First-principles data

tetragonal perovskite barium titanate | GGA-PBEsol (remark: without LO-TO splitting) | highest optical phonon frequency at Γ 523 1/cm [measured: highest zone-centre phonon = 515 cm⁻¹ (single crystal, Raman)]
cubic lithium bismuthide (Fm-3m, no. 225) | CHGNet 0.3.0 (machine-learned potential) | mean atomic volume 19.7 A^3/atom